First-principles data

rev-vdW-DF2 run on PbGe2SnTe5 (P3m1), +2% biaxial strain in the (0001) plane finished: volume = 30.6 Å³ per atom
LAK run on tetragonal ordered W0.5Mo0.5GeSi (P4mm, tetragonal) (remark: doubtful: it includes the strain energy of another functional's geometry) finished: formation energy = -0.07 eV per atom
DFT-HSE06 run on monoclinic ScGa2AlO6 (Cm, monoclinic) finished: calculated band gap = 4.42 eV
DFT-PBE run on rhombohedral ordered LaAl0.5Ga0.5O3 (R-3, rhombohedral), at p = 20 GPa (remark: doubtful) finished: hole mass (harmonic mean over directions) = 1.186 m_e
CHGNet 0.3.0 (machine-learned potential) run on cubic ZrOS finished: volume = 16.1 Å³ per atom [measured: volume = 15.40 Å³/atom (diffraction)]
r²SCAN+rVV10 run on ordered Sb2Se1.5S1.5, two-dimensional (2D) nanosheet (remark: doubtful) finished: ionization potential = 5.24 eV
DFT-PBEsol run on TiSi2C3 (P63mc) finished: mean electron effective mass = 0.91 electron masses
MACE-MPA-0 (machine-learned potential) run on hexagonal ordered Si0.5Ge0.5 (P63/mmc, hexagonal) finished: shear modulus (Hill average) = 21.51 GPa, Young's modulus (Hill average) = 59.00 GPa, energy relative to the P3m1 structure = 331.6 meV/atom
rigid-ion Morse (force field) run on tetragonal Ba2SnTiO6 (P4/mmm, tetragonal), under uniaxial strain of +0.5% in the [100] direction finished: volume = 13.5 Å³ per atom
DFT-PBE run on hexagonal SmCo4B (P6/mmm, hexagonal) finished: lattice constant a = 5.065 Å, lattice constant c = 6.820 Å [measured: a = 5.09, c = 6.89 Å]
DFT-r2SCAN run on rhombohedral ordered Ga1.5Al0.5O3 (R3, rhombohedral), under biaxial strain of -0.8% in the (0001) plane finished: hole mass (harmonic mean over directions) = 1.414 m_e, energy relative to the unstrained cell = 1.812 meV/atom, mean in-plane stress, positive in tension = -4.105 GPa
DFT (LDA) run on WAl2B2 (Imm2) finished: calculated band gap = 0.00 eV
DFT-PBEsol run on rhombohedral ordered CdS0.6Se0.4 (R3m, rhombohedral) finished: density = 5.208 g/cm³, mean distance to the nearest neighbour = 2.543 Å, lattice constant a = 4.188 Å, lattice constant c = 51.39 Å, mean distance from the Cd site to its 4 nearest neighbours = 2.567 Å
DFT-PBE run on cubic LiPbI3 (Pm-3m, cubic) finished: bulk modulus = 15 GPa
PET-OMat-S (machine-learned potential) run on tetragonal FePtNi6 (P4/mmm, tetragonal), strained +2.25% in shear between [100] and [001] finished: energy relative to the unstrained cell = 2.200 meV/atom, shear stress = 2.715 GPa
PBE+D3(BJ) run on tetragonal Cs2Mg2SbBi (P4mm, tetragonal) finished: mean electron effective mass = 0.23 electron masses
DFT-HSE06 run on trigonal Ga6P5As (P3m1, trigonal), constrained to the In6P5As lattice finished: calculated smallest direct gap = 0.155 eV
DFT-PBEsol run on tetragonal ordered Cs3Cd0.5Zn0.5Cl5 (I-42m, tetragonal) (remark: doubtful) finished: hole mass (harmonic mean over directions) = 2.285 m_e
DFT-PBE run on orthorhombic ordered Cd0.5Mg0.25Zn0.25Te (Fmm2, orthorhombic) finished: volume = 34.0 Å³ per atom
MACE-MPA-0 (machine-learned potential) run on monoclinic Ga3GdO6 (Cm, monoclinic) finished: shear modulus (Hill average) = 40.44 GPa, Young's modulus (Hill average) = 109.5 GPa
r²SCAN0 run on W2Mo2S7Se (Pm), -1.5% biaxial strain in the (001) plane finished: calculated band gap = 2.16 eV
PW91 run on orthorhombic ordered Ga0.75Al0.25As (Fmm2, orthorhombic) (remark: doubtful: it includes the strain energy of another functional's geometry) finished: energy relative to the Pmm2 order = 0.419 meV/atom
DFT-r2SCAN run on rhombohedral Cs2CdSeSO6 (R-3m, rhombohedral), R-3m chemical order, 100% hetero-pairs finished: formation energy = -1.56 eV per atom
DFT-PBEsol run on hexagonal CuO (P63mc, hexagonal) finished: density of states within about 0.2 eV of the Fermi level = 1.113 states/eV per atom, mean Fermi velocity = 2.292 10⁵ m/s, shear modulus (Hill average) = 19.73 GPa, Young's modulus (Hill average) = 56.72 GPa, elastic constant C11 = 156.4 GPa, elastic constant C12 = 129.1 GPa [measured: CuO (C2/c): shear modulus = 47 GPa (polycrystal, measured elastic data extrapolated to full density), Young's modulus = 125 GPa (polycrystal, measured elastic data extrapolated to full density)]
HSE06@PBE run on WMo3Se8 (Pmm2) finished: calculated smallest direct gap = 1.602 eV
GFN1-xTB (tight binding) run on monoclinic Si2CGe (Pm, monoclinic), under uniaxial strain of +1.6% in the [001] direction finished: volume = 16.9 Å³ per atom
PBE+D3(BJ) run on orthorhombic PAsO4 (Pnma, orthorhombic), under biaxial strain of -1.6% in the (001) plane finished: mean electron effective mass = 1.17 electron masses
AM05 run on tetragonal ordered BaTi0.5Zr0.5O3 (P4/mmm, tetragonal) finished: hole mass (harmonic mean over directions) = 1.298 m_e
DFT-PBE run on monoclinic Cd2Zn4S3Te3 (Cm, monoclinic), under biaxial strain of +2% in the (001) plane finished: volume = 27.0 Å³ per atom
DFT-PBEsol run on tetragonal ordered In0.75Ga0.25Te (I422, tetragonal), under uniaxial strain of -1.6% in the [001] direction finished: volume = 29.2 Å³ per atom
PET-OMat-S (machine-learned potential) run on tetragonal Cs2LiGaCl6 (P4/mmm, tetragonal) finished: volume = 28.6 Å³ per atom
DFT-PBEsol run on CrN (I4/mmm), -1% biaxial strain in the (001) plane finished: lattice constant a = 2.855 Å, lattice constant c = 4.071 Å, density = 6.604 g/cm³, mean distance to the nearest neighbour = 2.019 Å, shortest distance from Cr to its first shell of neighbours = 2.019 Å, longest distance from Cr to its first shell of neighbours = 2.035 Å [measured: unstrained CrN (cubic, Fm-3m): density = 6.14 g/cm³ (theoretical)]